Calculated properties

[r²SCAN+U] Ag2NiO2 (R-3m): K0 = 150 GPa
[r²SCAN] Bi1 Li1 O8 W2 (P2/c): total magnetic moment per atom = 0.00 μB per atom
[HSE] As1 Ba1 Li1 (P-6m2): theoretical minimum direct band gap = 1.22 eV, theoretical band-gap energy (incl. SOC) = 1.20 eV
[r²SCAN] Ba1 S1 (P63/mmc): calculated density = 4.25 g/cc, formation energy ΔEcp relative to the most competing phases = 12 meV per atom, cohesive energy (E_coh) = 4.91 eV/atom; vs experiment: Ba1 S1 (Fm-3m): density 4.36 g/cm³, cohesive energy 4.7 eV per atom (from formation heats)
[r²SCAN+rVV10] Sc2 Se2 Te1 (Immm): calculated density = 4.70 g/cc, formation energy ΔEcp relative to the most competing phases = 33 meV per atom, cohesive energy (E_coh) = 5.03 eV/atom
[r²SCAN] Ge1 O6 Sr2 Ti1 (Fm-3m): modulus of rigidity = 127 GPa, Young's modulus = 312 GPa
[r²SCAN] Ni2 Sc1 Zr2 (R-3): average volume per atom = 18.0 Å³ per atom
[GGA-PBEsol] NaSiTe2 (P-421c): K0 = 10 GPa
[HSE] Cu9 Na3 P4 S16 (P-4m2): formation energy per atom = -0.53 eV/atom
[r²SCAN] Cs1 S6 Ta1 Ti2(11-24) slab (P-6c2): surface energy = 0.32 J m⁻²
[r²SCAN] Ba3 La1 O9 Ru2 (P63/mmc): maximum local magnetic moment = 1.36 μ_B, Js = 0.00 T, FM stabilisation energy against the most favourable competing order = -10 meV per magnetic atom; vs experiment: ordered moment 1.3 μB (6-layer polytype, for Ru, 1.5 K, neutron powder diffraction)
[HSEsol] Bi8Ge6O23(O2) (P1): total magnetic moment per atom = 0.00 μB per atom
[r²SCAN] La1 N3 O2 P2 (P21/c): total magnetic moment per atom = 0.00 μB per atom
[r²SCAN] Co1 Ho3 I3 (P21/m): modulus of rigidity = 17 GPa, Young's modulus = 39 GPa
[r²SCAN+rVV10] In30 Mo1 S8 Se40 Y1 (P1) (remark: the magnetic order is undecided): total magnetic moment per atom = 0.04 μB per atom
[r²SCAN+rVV10] MgAlB4 (P6/mmm), (0001) surface: E_vac − EF = 4.11 eV